β-GaS [P63/mmc]
functional: optB86b-vdW
computed smallest direct gap: 1.527 eV
experimental value: smallest direct gap = 2.79 eV (powder, diffuse reflectance)

ordered Hf0.5Zr0.5O2 [P-4m2, No. 115], uniaxially strained by +2.4% along [001], zero transverse strain
functional: GGA-PBE
computed smallest direct gap: 4.412 eV

realgar (AsS) [P21/c], +5.4% shear strain between [010] and [001]
functional: PBE0@PBE
computed smallest direct gap: 3.204 eV

LuTaO4 [P-4m2]
functional: HSEsol
computed smallest direct gap: 4.178 eV

CuPt-ordered GaAlAs2 [R3m]
functional: vdW-DF-C09
computed smallest direct gap: 0.821 eV

rutile (TiO2)
functional: HSEsol
computed smallest direct gap: 3.285 eV
experimental value: smallest direct gap = 3.2 eV (rutile)

ordered SbTeCl0.5I0.5 [P3m1, No. 156]
functional: PBE+D3(BJ)
computed smallest direct gap: 0.611 eV

GaBAs2 [P-4m2, No. 115]
functional: HSE06@PBE
computed smallest direct gap: 1.369 eV

Se [P3_121, No. 152], uniaxial strain ε = +1% along [0001]
functional: PBE+D3
computed smallest direct gap: 0.580 eV
experimental value: unstrained Se (P3221): smallest direct gap = 1.95 eV (at an unstated temperature)

cubic LaAlO3 [Pm-3m, No. 221], (001) biaxial strain, ε∥ = +2%, ε⊥ = 0
functional: GGA-PBE
computed smallest direct gap: 3.467 eV
experimental value: unstrained LaAlO3 (R-3c): band gap = 5.6 eV (single crystal, optical measurement)

CdP4 (cadmium phosphide) [P2_1/c, No. 14]
functional: r2SCAN meta-GGA
computed smallest direct gap: 0.809 eV
experimental value: band gap = 0.91 eV

ordered Hg0.5Zn0.5Br2, nanosheet, using the HgZnCl4 cell parameters
functional: PBE+D3(BJ)
computed smallest direct gap: 2.047 eV

ordered Hf0.25Ti0.75O2 [Cmmm, No. 65]
functional: GGA-PBE
computed smallest direct gap: 2.102 eV

ordered ZnS0.1Se0.8Te0.1 [Cm, No. 8], biaxial ε∥ = -1%, (001) plane
functional: GGA-PBEsol
computed smallest direct gap: 0.889 eV

K2SnCl6 [P21/c]
functional: HSE06@PBE
computed smallest direct gap: 4.251 eV

ordered RbTa0.5Nb0.5O3 [Fm-3m, No. 225]
functional: PBE0
computed smallest direct gap: 3.744 eV